Within LDA, a freestanding sheet of tin monoxide (remark: doubtful: it relaxed to a cell whose proportions differ from the given one's by over 8%) is found to have a mean in-plane stiffness (2D Young's modulus) of 27.45 N/m.
LiPb2ReO6 (Fm-3m) was studied in MACE-MPA-0 (machine-learned potential), where its lowest ω_opt(Γ) (< 0 if imaginary) equals -164.4 cm⁻¹.
cubic MoCuCsS4 (F-43m) was studied in PET-OMat-S (machine-learned potential), where its formation enthalpy equals -0.59 eV per atom.
As measured, Ga2Se3 (Cc) has a volume of 24.56 Å³/atom (diffraction). Within GGA-PBE, beta-Ga2Se3 (Cc) is found to have a volume of 26.5 Å³/atom.
Experiment gives SnO2 (rutile, P42/mnm) an electronic permittivity of 3.92 (low temperature) and a refractive index of 2 (approximate). Within r2SCAN+D3(BJ), α-PbO2-type SnO2 (Pbcn) is found to have a lowest ω_opt(Γ) (< 0 if imaginary) of 144.8 cm⁻¹, an ε_∞ (isotropic average) of 4.181 and a directionally averaged long-wavelength refractive index of 2.045.
tetragonal Pt4NiCo2Ir (P4/mmm) was studied in GGA-PBEsol, where its calculated density equals 17.66 g/cm³, its average nearest-neighbor distance equals 2.609 Å, its cell parameter a equals 3.197 Å, its c lattice constant equals 10.57 Å and its ⟨d_NN⟩ (Pt site, 14-fold coordination) equals 2.787 Å.
Within GGA-PBE, monoclinic AlGa3N4 (Pm) (-3% biaxial strain in the (001) plane, other dimensions held) is found to have an electron band mass of 0.23 m_e.
monoclinic Ti3HfSi4 (Pm) (Pm order with 40% unlike pairs) was studied in PW91, where its density of states N(E) averaged over approximately E_F ± 0.4 eV equals 0.381 states/eV per atom.
Within GGA-PBE, InTaO4 (P-4m2) (at 2 GPa) is found to have a hole effective mass m_h* harmonically averaged over directions of 1.504 m_e.
Within HSEsol, In3GaN4 (P-43m) is found to have a calculated band gap of 0.96 eV.
Within PET-OMat-S (machine-learned potential), monoclinic PdIr3GeSi3 (Pm) is found to have a formation enthalpy of -0.60 eV per atom.
Experimentally, InP (F-43m) has a formation enthalpy of -75 kJ/mol, or -0.39 eV/atom (298 K, thermochemical tables). Within PET-OMAD-S (machine-learned potential), cubic indium phosphide (F-43m) is found to have a formation enthalpy of -0.20 eV per atom.